Calculated properties

OFR2 run on Sr-La-Ga compound SrLa₂Ga₃ (P4/mmm) finished: V/N = 26.8 Å³/atom
optB86b-vdW run on magnesium silver gallium selenide (MgAgGaSe₃) (Cm) finished: V/N = 25.6 Å³/atom
rVV10 run on ordered TaSe₀.₇₅S₁.₂₅ (P3m1) finished: V/N = 21.1 Å³/atom
DFT-PBEsol run on barium lanthanum tin oxide (BaLa₂SnO₆) (R3), uniaxial [0001] strain of +3% finished: V/N = 16.9 Å³/atom
mBEEF run on Ca-Mg compound Ca₅Mg (P-62m) finished: V/N = 40.5 Å³/atom
GFN1-xTB (tight binding) run on zinc-blende SiGe (F-43m), at 1.5 GPa finished: V/N = 22.7 Å³/atom
DFT (LDA) run on Ag2CdGeSe2S2 (C2) finished: V/N = 23.3 Å³/atom
DFT (r2SCAN) run on Nb-Mn-Pt compound NbMnPt₂ (I4/mmm) (remark: not the ground state) finished: V/N = 15.4 Å³/atom
r2SCAN+D3(BJ)-ATM run on Ba2ScO3Cl (P4/nmm) finished: V/N = 18.6 Å³/atom
SCAN+rVV10 run on ordered Si₀.₅Sn₀.₅ (P6₃mc) finished: V/N = 26.8 Å³/atom
CHGNet 0.3.0 (machine-learned potential) run on aluminum nitride (AlN) (F-43m), uniaxial [110] strain of -2% finished: V/N = 10.6 Å³/atom; vs expt.: unstrained AlN (P63mc): volume = 10.43 Å³/atom (diffraction)
DFT-PBEsol run on zinc ruthenium arsenide (ZnRuAs) (P-62m) finished: V/N = 14.6 Å³/atom
DFT-PBEsol run on Ru-Sn compound RuSn₂ (I4/mcm), +0.8% biaxial strain parallel to (100) finished: V/N = 19.4 Å³/atom; vs expt.: unstrained RuSn2 (I4/mcm): volume = 19.37 Å³/atom (diffraction)
r2SCAN+rVV10 run on Zr-Co-Zn compound Zr₃Co₄Zn (R-3m) finished: V/N = 14.9 Å³/atom
DFT (LDA) run on SnTeS₄ (P2/m) finished: V/N = 22.4 Å³/atom
DFT-PBEsol run on Rb2NbSeCl5 (I4mm), at 4 GPa finished: V/N = 24.0 Å³/atom